DFT results

When a (100) film of SrMgAg (about 9 Å thick (on the ordered crystal's own axes), with Cu for the outermost Ag) is calculated with hybrid DFT (HSE06), the calculated bandgap is 0.00 eV. We ran DFT (LDA) on Rb$_4$IrO$_4$ [C2/m] and found that its calculated bandgap is 0.18 eV. When Cd6TeS4Se [Cm] is calculated with HSE06@PBE, the calculated bandgap is 1.18 eV. We ran DFT (r2SCAN) on a (10$\bar{1}$0)-oriented surface of SrZnO$_2$ [P3$_1$21] (6.5 Å thick) and found that its calculated bandgap is 2.43 eV. Experimentally, SrZnO2 (Pnma) has a band gap of 3.95 eV (nanostructure, optical absorption edge). We ran hybrid DFT (HSE06) on a (100)-oriented surface of Au$_3$AgIn$_5$ [I$\bar{4}$m2] (4.6 Å thick) and found that its calculated bandgap is 0.00 eV. We ran HISS+SOC on Pb$_2$HgF$_6$ [Immm] and found that its calculated bandgap is 4.77 eV. We ran optPBE-vdW on a sheet of Sn4PtS5Se5 [Cm] (1 layer) and found that its calculated bandgap is 0.99 eV. When KNaO [Cmmm] is calculated with mTASK, the calculated bandgap is 4.51 eV.